Simulation summary

Crystal & Symmetry & Case & Theory & Remark & Result & experiment \\
\hline
orthorhombic W$_2$MoVS$_8$ & Pmm2 & - & DFT (LDA) & - & density of states within about 0.4 eV of the Fermi energy 0.234 states/eV per atom & - \\
HfSnS$_4$ & - & (110) surface slab, about 8 Å thick ({100} on the underlying cubic axes), with Se for the outermost S & DFT-PBEsol & - & CBM depth below vacuum 5.31 eV & - \\
SnSi3Ge4 & P-43m & - & DFT (LDA) & - & Voigt–Reuss–Hill shear modulus 53.47 GPa; Hill Young's modulus E$_H$ 130.1 GPa; mixing energy relative to SiGe and SnGe in the F$\bar{4}$3m structure 32.82 meV/atom; Poisson's ratio from the Hill-averaged bulk and shear moduli 0.217; theoretical Vickers hardness (H$_v$, empirical model) 8.074 GPa; longitudinal wave velocity of the polycrystalline aggregate 5.646 km/s & - \\
Sb4Se3Te3 & C2/m & sheet, 1 layer & PBE+D3(BJ) & - & average electron effective mass 0.11 m_0 & - \\
Sn3GeO8 & Cmmm & neutral O vacancy (site 1 of 3), 24-atom cell, from the pure elements & PBE+D3(BJ) & doubtful: it includes the strain energy of another functional's geometry & defect formation enthalpy ΔH$_f$ 3.68 eV & - \\
Al5P4As & R3m & (11-20) surface, 7.8 Å film & DFT-PBE & - & theoretical band gap 1.33 eV & - \\
monoclinic Al$_6$As$_3$SbP$_2$ & Cm & V$_\text{Al}^{0}$ center (site 1 of 4), 36-atom cell & DFT-PBEsol & - & average outward movement of the atoms coordinating the defect site 0.000 angstrom; maximum displacement of a host atom from its unrelaxed position 0.771 angstrom & - \\
3R-molybdenum disulfide & - & two-dimensional crystal, 4 layers & PBE+D3(BJ) & doubtful & ionization potential (IP) 5.30 eV & MoS2 (2H monolayer, P63/mmc): ionisation energy 6.02 eV (monolayer, UPS) \\